First-principles data

Q: What does vdW-DF-cx give for monoclinic cupric fluoride (space group P21/c, no. 14)?
A: The volume is 11.7 Å³/atom.
Experimentally, CuF2 (P21/c) has a volume of 11.57 Å³/atom (diffraction).

Q: What does r²SCAN give for covellite copper monosulfide?
A: The volume is 16.8 Å³/atom.
In the lab, CuS (P63/mmc) shows a volume of 17.01 Å³/atom (diffraction).

Q: What does revPBE give for mixed-valence perovskite CsAuCl3?
A: The volume is 38.2 Å³/atom.
Experimentally, CsAuCl3 (I4/mmm) has a volume of 30.49 Å³/atom (diffraction).

Task: estimate the PBE+D3 result for barium chromate(V) (space group R-3m, no. 166).
Answer: volume 15.7 Å³/atom
In the lab, Ba3Cr2O8 (R-3m) shows a volume of 15.68 Å³/atom (296 K, diffraction).

Task: estimate the optB88-vdW result for CdO (space group Fm-3m).
Answer: volume 13.3 Å³/atom
In experiments on it, the volume is 12.94 Å³/atom (diffraction).

Task: estimate the HSE06+D3 result for rhombohedral silver tantalate (space group R3c, no. 161).
Answer: volume 11.9 Å³/atom
Measurements on AgTaO3 (R3c) find a volume of 12.10 Å³/atom (diffraction).

Task: estimate the GGA-PBE result for Na2Ti2Sb2O (space group I4/mmm, no. 139).
Answer: volume 20.7 Å³/atom
When Na2Ti2Sb2O (I4/mmm) is measured, the volume is 20.40 Å³/atom (diffraction).

Q: What does optB86b-vdW give for titanium monoboride (space group Pnma, no. 62)?
A: The volume is 10.5 Å³/atom.
Experimentally, TiB (Pnma) has a volume of 10.67 Å³/atom (diffraction).

Q: What does HSE06 give for cubic rubidium tetrahydroborate (space group F-43m, no. 216)?
A: The volume is 14.2 Å³/atom.

Q: What does PBE+D3 give for indium(III) antimonide-I?
A: The volume is 35.0 Å³/atom.
Experiment gives it a volume of 33.98 Å³/atom (diffraction).

Q: What does RPBE give for monoclinic KYbW?
A: The volume is 14.2 Å³/atom.

Task: estimate the vdW-DF-cx result for ytterbium(II) chloride (space group Pbca, no. 61).
Answer: volume 24.0 Å³/atom
In experiments on it, the volume is 25.61 Å³/atom (diffraction).

Task: estimate the HSEsol result for dhcp lanthanum.
Answer: volume 36.5 Å³/atom
When it is measured, the volume is 37.42 Å³/atom (diffraction).

Task: estimate the revTPSS result for wurtzite indium(III) nitride.
Answer: volume 15.7 Å³/atom
As measured, it has a volume of 15.39 Å³/atom (diffraction).

Task: estimate the BLYP result for hexagonal close-packed zirconium.
Answer: volume 24.2 Å³/atom
Measurements on it find a volume of 23.28 Å³/atom (diffraction).

Q: What does B3LYP give for Bi12GeO20 (space group I23)?
A: The volume is 17.0 Å³/atom.
Experimentally, it has a volume of 15.82 Å³/atom (diffraction).

Task: estimate the rev-vdW-DF2 result for Sc5Sn3 (space group P63/mcm, no. 193).
Answer: volume 23.0 Å³/atom
Measurements on it find a volume of 22.85 Å³/atom (diffraction).

Task: estimate the PBE+D3 result for Y5Pb3 (space group P63/mcm, no. 193).
Answer: volume 28.6 Å³/atom

Q: What does GGA-PBE give for OsAl2 (space group I4/mmm)?
A: The volume is 14.1 Å³/atom.

Q: What does SCAN give for KAg2PS4 (space group I-42m)?
A: The volume is 22.4 Å³/atom.
Measurements on it find a volume of 22.56 Å³/atom (diffraction).

Task: estimate the HSE06 result for rhombohedral perovskite cesium germanium trichloride.
Answer: volume 33.9 Å³/atom

Q: What does BLYP give for Ca10Ge16B6O51 (space group Pba2, no. 32)?
A: The volume is 12.1 Å³/atom.

Q: What does r²SCAN give for calcium gallate (space group Pna21, no. 33)?
A: The volume is 13.0 Å³/atom.
When it is measured, the volume is 12.69 Å³/atom (diffraction).

Q: What does HSE06 give for brucite magnesium dihydroxide (space group P-3m1, no. 164)?
A: The volume is 8.2 Å³/atom.
As measured, it has a volume of 8.20 Å³/atom (diffraction).